compound  space group  system  experiment  functional  remark  result
Cd3Zn3S2Se4  P3m1  +0.8% uniaxial strain along [1-100]  -  r²SCAN+D3(BJ)-ATM  -  strain energy 0.278 meV atom⁻¹; axial stress under uniaxial loading (tensile positive) 0.460 GPa
silicon carbide (SiC)  P6₃/mmc  -  -  TPSS  -  density of states N(E) averaged over approximately EF ± 0.2 eV 0.104 states/eV per atom
FeSi-type ruthenium monosilicide  P2₁3  biaxially strained by +1.5% in the (001) plane  unstrained RuSi (P213): band gap = 0.26 eV (electrical transport)  DFT-r2SCAN  -  computed Eg 0.17 eV
Rh-Sn compound RhSn₂  Fm-3m  biaxially strained by -2% in the (001) plane  -  N12  without LO-TO splitting  highest optical phonon frequency at Γ 174 cm⁻¹